Compound & Symmetry & Functional & Cell volume per atom [Å³ per atom] & observed \\
\hline
hexagonal In1 N2 W1 & P6$_3$/mmc & DFT (PBEsol) & 12.2 & - \\
trigonal ordered WTaS$_{1.5}$Se$_{2.5}$ & P3m1 & optB88-vdW & 20.9 & - \\
2H-TaS$_2$ & - & DFT-LDA & 17.6 & volume = 19.18 Å³/atom (diffraction) \\
hexagonal ordered In$_{0.5}$Ga$_{0.5}$S & P6$_3$mc & r2SCAN+rVV10 & 23.8 & - \\